DFT results

Calculations on Na2Zn(SeO3)2 (R-3) with DFT-r2SCAN yield a mean atomic volume of 13 Å³/atom.
Calculations on SrSi6N8 (Imm2) with DD-r2SCANH with spin-orbit coupling yield a computed band gap Eg of 5.4 eV. Measurements on SrSi6N8 (Imm2) find a band gap of 3.6 eV (powder, diffuse reflectance edge).
With r2SCAN, static, by perturbation theory, we obtain for Pb3TeO4I2 (Amm2) a maximum static SHG coefficient for parallel polarizations of 21.40 pm/V and a static powder d_eff of 17.85 pm/V.
With G0W0 from r2SCAN (with r2SCAN's spin-orbit coupling added), we obtain for Tl3NbS4 (I-43m) a computed G0W0+SOC direct band gap of 3.21 eV and a computed G0W0+SOC direct–fundamental gap difference of 0.25 eV.
Calculations on KBaOs4P4 (Cmmm) with DFT-r2SCAN yield a mean atomic volume of 20 Å³/atom.
Calculations on PtCuBe2 (I4/mmm) with r2SCAN with the coupling to phonons yield an electronic heat capacity coefficient γel (r2SCAN functional) of 4.45 mJ/(mol K²).
Calculations on Au3BSe3 (R3c) with r2SCAN+rVV10 yield an enthalpy of formation of 0.1 eV per atom.
Calculations on YCoC (P42/mmc) with r2SCAN+rVV10 yield a density ρ of 5.84 g/cm^3 and a density of states at the Fermi level of 0.50 per eV per atom.
Calculations on RbIBr2 (I4/mcm) with r2SCAN+rVV10 yield an enthalpy of formation of -1.0 eV per atom.
Calculations on NaSrBO3 (Pnma) with DFT-HSE06 (remark: without LO-TO splitting) yield a top zone-centre optical mode of 1348 cm-1.
With DFT-HSE06, we obtain for Rb2BeSiO4 (Cmc21) a computed minimum direct band gap of 6.16 eV.
Calculations on CaAuIn2 (Cmcm) with phonons alone in r2SCAN, at 300 K yield a 300 K mean free path of conduction electrons of 14.6 nm.
Calculations on V2CP MAX phase (P63/mmc) with DFT-r2SCAN yield an electrical resistivity due to phonon scattering at room temperature in the direction of highest conductivity, calculated with r²SCAN of 15.16 micro-ohm cm.
With vdW-DF-cx, we obtain for TlHS (Pnma) a mean atomic volume of 20 Å³/atom.
Calculations on InAl2N3 (Cmc21) with r2SCAN+rVV10 yield a density ρ of 4.94 g/cm^3, a formation energy ΔEcp relative to the most competing phases of 4 meV per atom and an E_coh of 5.25 eV per atom.
With phonons alone in r2SCAN, at 300 K, we obtain for ZrZn2Al (P4/mmm) an electronic mean free path ℓ at room temperature calculated with r²SCAN of 14.0 nm.